Within GGA-PBEsol, AlLu2O6Sc [C2/m] (-1.5% uniaxial strain along [010]) (remark: without LO-TO splitting) is found to have a highest zone-center phonon of 737 cm⁻¹.
Within optB88-vdW, NpPt [Cmcm] is found to have a magnetic moment of 1.9 μB per atom.
ordered Ba0.25Ca0.75GeO3 [Pm] was studied in GGA-PBEsol (remark: doubtful), where its hole mass (harmonic mean over directions) equals 2.077 m_e.
Within GGA-PBEsol, Co2Fe8PdPt [C2/m] is found to have a density of states within about 0.4 eV of the Fermi level of 1.014 states/eV per atom, a spin polarisation near the Fermi level of -39.61 % and a largest spin moment on one atom of 2.648 μB.
C3H9ClSi [P21/m] (at 0.5 GPa) was studied in PET-OMat-S+D3(BJ) (machine-learned potential), where its volume equals 10 Å³ per atom. As measured, C3H9ClSi (P21/m) at ambient pressure has a volume of 11.72 Å³/atom (157 K, diffraction).
Within HSE, Zr2TiPd2Si3 [Cmc21] is found to have a formation energy of -1.0 eV per atom.
Ag7In [Fm-3m] was studied in SCAN+rVV10, where its volume equals 17 Å³ per atom.
ordered Zn0.75Hg0.25S0.75Te0.125Se0.125 [Imm2] was studied in revPBE0, where its calculated band gap equals 2.4 eV.